According to PBE, fluorite-type Sn₂Pt has a volume per atom of 23 Å^3/atom. As measured, it has a volume of 22.19 Å³/atom (diffraction).
At the MACE-MPA-0 (machine-learned potential) level, Li2OsFeN6 in R-3 (at 16 GPa) shows a volume per atom of 9 Å^3/atom.
At the PBE level, PtBi2 in P31m shows a volume per atom of 27 Å^3/atom. Measurements on PtBi2 (Pa-3) find a volume of 25.09 Å³/atom (diffraction).
At the PBEsol level, ordered Mg₀.₅Zn₀.₅ in P6̄m2, #187 (-0.75% biaxial strain parallel to (0001)) shows a volume per atom of 17 Å^3/atom.
At the PBE level, ZnPbSSe in P3m1, #156 (6 GPa) shows a volume per atom of 26 Å^3/atom.
According to PET-MAD-S 1.6 (machine-learned potential), TiTaNbN3 in Pmm2 (+1% uniaxial strain along [001]) has a volume per atom of 11 Å^3/atom.
According to MACE-MPA-0 (machine-learned potential), permingeatite (Cu₃SbSe₄) has a volume per atom of 24 Å^3/atom. When Cu3SbSe4 (I-42m) is measured, the volume is 22.59 Å³/atom (diffraction).
According to PBEsol, ordered TaSi₀.₇₅Ge₀.₂₅ in Pmmm, #47 (10 GPa) has a volume per atom of 15 Å^3/atom.
According to MACE-MPA-0 (machine-learned potential), FePI in Pmn21 (-2% uniaxial strain along [010]) (remark: doubtful: it relaxed to a cell whose proportions differ from the given one's by over 8%) has a volume per atom of 19 Å^3/atom.
At the PBEsol level, NiCoMn₂P₂ in P2₁/m, #11 shows a volume per atom of 11 Å^3/atom.
At the PBE level, β-brass (ZnCu) in Pm3̄m, #221 shows a volume per atom of 13 Å^3/atom. Experimentally, it has a volume of 12.77 Å³/atom (diffraction).
At the PET-MAD-S 1.6 (machine-learned potential) level, cubic TaNaO₃ shows a volume per atom of 12 Å^3/atom. Experimentally, it has a volume of 12.15 Å³/atom (diffraction).
At the PBEsol level, GeSiO4 in F-43m (at 1.5 GPa) (remark: doubtful) shows a volume per atom of 19 Å^3/atom.
At the GFN1-xTB (tight binding) level, ordered Hf₀.₂₅Ti₀.₇₅O₂ in Immm, #71 (+0.75% biaxial strain parallel to (001)) shows a volume per atom of 10 Å^3/atom.
According to SevenNet-l3i5 (machine-learned potential), Zr₃CN₂ in C2/m, #12 (+2% uniaxial deformation along [100]) has a volume per atom of 13 Å^3/atom.
At the PBE level, MnCsI₃ in P6₃/mmc, #194 shows a volume per atom of 42 Å^3/atom. In experiments on it, the volume is 40.42 Å³/atom (diffraction).
According to MACE-MPA-0 (machine-learned potential), GeZrTi₂O₈ in I4̄m2, #119 has a volume per atom of 12 Å^3/atom.
According to PBE, PbZrSi₂O₈ in Pmmm, #47 (2.5 GPa) has a volume per atom of 11 Å^3/atom.
At the PBEsol level, SnGe₂SiO₈ in C2, #5 (+3% biaxial strain parallel to (100)) shows a volume per atom of 16 Å^3/atom.
At the PBE level, ordered Hf₀.₅Ti₀.₅Si in P2₁/m, #11 (+1% uniaxial deformation along [010]) shows a volume per atom of 16 Å^3/atom.
According to PET-OMat-S (machine-learned potential), Ge₂Sb₂Se₂Te₃ in Cm, #8 has a volume per atom of 31 Å^3/atom.
According to PBEsol, ordered PtGe₀.₅Si₀.₅ in P2₁/m, #11 has a volume per atom of 16 Å^3/atom.
At the MACE-MPA-0 (machine-learned potential) level, Y₂PCl₃ in P4/mmm, #123 (+0.75% biaxial strain parallel to (100)) shows a volume per atom of 28 Å^3/atom.
According to vdW-DF-cx, ZrOs in Pm-3m has a volume per atom of 17 Å^3/atom. As measured, ZrOs (Pm-3m) has a volume of 17.37 Å³/atom (diffraction).
According to PET-MAD-S 1.6 (machine-learned potential), rock-salt AgBr has a volume per atom of 24 Å^3/atom. In experiments on AgBr (Fm-3m), the volume is 24.04 Å³/atom (diffraction).
According to MACE-MPA-0+D3(BJ) (machine-learned potential), α-MgCl₂ has a volume per atom of 22 Å^3/atom. In the lab, it shows a volume of 21.88 Å³/atom (diffraction).
At the PET-OMAD-S (machine-learned potential) level, ordered Ge₀.₁₂₅Si₀.₈₇₅ in Cmm2, #35 (4.5 GPa) shows a volume per atom of 20 Å^3/atom.
According to MACE-MPA-0 (machine-learned potential), MoCo3Ge4 in R3 has a volume per atom of 13 Å^3/atom.
At the r2SCAN level, Sc₂CuAuO₄ in P6̄m2, #187 (9 GPa) shows a volume per atom of 13 Å^3/atom.
According to vdW-DF-cx, InCo2Sb in P-6m2 has a volume per atom of 17 Å^3/atom.
At the PET-OMAD-S+D3(BJ) (machine-learned potential) level, AlScGa₂O₆ in P1, #1 shows a volume per atom of 11 Å^3/atom.
According to PBE, Li2MnF6 in P42/mnm has a volume per atom of 11 Å^3/atom. In experiments on Li2MnF6 (P-3m1), the volume is 10.44 Å³/atom (diffraction).